Computed values

Bi$_{15}$O$_{24}$Sc (P1, No. 1) was studied in r2SCANh, where its calculated band gap in the presence of spin-orbit coupling equals 3.33 eV, its calculated density equals 8.27 g/cc and its energy above the convex hull of competing phases equals 35 meV per atom.
Within HSEsol, LaP$_{2}$S$_{6}$Tl (P2$_{1}$/c, No. 14) is found to have a total magnetic moment per atom of 0.00 μB/atom.
CoNiTi$_{2}$ (P4/mmm, No. 123) was studied in PBEsol, where its calculated density equals 6.87 g/cc, its energy above the convex hull of competing phases equals 31 meV per atom and its density of states at the Fermi energy equals 1.21 per eV per atom.
Within HSE06, Bi₈In₃AlNb₄O₂₈ (P2/m) is found to have an average volume per atom of 13.5 Å³ per atom.
Ge$_{7}$Ni$_{16}$Ti$_{6}$ (Fm-3m, No. 225) was studied in LDA, where its total magnetic moment per atom equals 0.00 μB/atom.
Within the study of a defect (r2SCAN, against HSE06's band edges), a strontium atom occupying a bismuth lattice site in Bi$_{14}$O$_{24}$W (P1, No. 1) is found to have an E$_{f}$(defect) at E$_{F}$ = (E$_{V}$ + E$_{C}$)/2 for the most favorable chemical potentials of 0.22 eV.
CuIn5S8 (F-43m) was studied in r2SCAN, where its formation enthalpy equals -0.74 eV/atom.
SiTa$_{2}$(312) (I4/mcm, No. 140) was studied in r2SCAN, where its surface formation energy equals 2.80 J/m^2.
The (010) surface of KNb4Sb5O18 (Cm) was studied in r2SCAN+rVV10, where its electron affinity χ from a semilocal functional equals 4.58 eV and its ionization potential (semilocal DFT) equals 7.35 eV.
BNbPd(010) (Cmcm, No. 63) was studied in r2SCAN, where its surface formation energy equals 2.03 J/m^2.
OTi$_{3}$Zn$_{2}$ (P4$_{1}$32, No. 213) was studied in r2SCAN, where its bulk modulus B equals 150 GPa.
Within r2SCAN+rVV10, Bi$_{8}$Ge$_{7}$Se$_{20}$Sn (P3m1, No. 156) is found to have a total magnetic moment per atom of 0.00 μB/atom.
The (0001) surface of LiMgZr (P-3m1) was studied in the study of adsorption in HSE06 (starting from r2SCAN's structures), where its adsorption energy E$_{ads}$ of H at the HSE06 level equals -0.77 eV, its adsorption energy E$_{ads}$ of S at the HSE06 level equals -2.47 eV and its HSE06 adsorption energy of H relative to that of S equals 1.69 eV.
Ba$_{2}$O$_{7}$Si$_{2}$Zn (C2/c, No. 15) was studied in r2SCAN+rVV10, where its vertical energy gap from the conduction band edge to the next band up equals 1.01 eV, its minimum splitting between the top two valence bands near the VBM equals 0.02 eV, its lowest hole effective mass in any crystal direction equals 2.03 m_e, its largest principal effective mass of holes equals 13.27 m_e, its magnitude of the exchange splitting of the valence band edge equals 0.00 eV and its energy separation to the next band at the valence band maximum equals 0.14 eV.
Within r2SCAN, perovskite KO$_{3}$Ta is found to have a formation enthalpy of -2.93 eV/atom. As measured, KO3Ta (Pm-3m) has a formation enthalpy of -1408 kJ/mol (perovskite, powder, calorimetry).
Hf$_{5}$N$_{8}$Sc$_{3}$(01-12) (R-3m, No. 166) was studied in PBEsol, where its surface formation energy equals 1.61 J/m^2.
Within r2SCAN, N$_{4}$Sc$_{3}$Ti(010) (Cmmm, No. 65) is found to have a surface formation energy of 1.41 J/m^2.
Within r2SCAN, L12 Fe$_{3}$Ge is found to have a shear modulus of 74 GPa and an elastic modulus of 193 GPa.
LiSSb (P4/nmm, No. 129) was studied in HSE06, where its calculated band gap E$_{g}$ equals 0.00 eV.
The (100) surface of PtSnSe (P213) was studied in r2SCAN, where its E$_{vac}$ − E$_{VBM}$ equals 5.20 eV.
Within r2SCAN, PmIr2P2 (P4/nmm) is found to have a calculated density of 11.93 g/cc, an energy above the convex hull of competing phases of 28 meV per atom and a density of states at the Fermi energy of 0.31 per eV per atom.
Within r2SCAN, In$_{10}$O$_{19}$Si$_{2}$ (Pm, No. 6) is found to have an average volume per atom of 14.4 Å³ per atom.
Within HSE06+D3, AgCd$_{2}$GaSe$_{4}$ (Cm, No. 8) is found to have a formation enthalpy of -0.56 eV/atom.
Within r2SCAN+rVV10, Ga$_{2}$Mg$_{2}$S$_{5}$ (P-3m1, No. 164) is found to have a formation enthalpy of -1.22 eV/atom.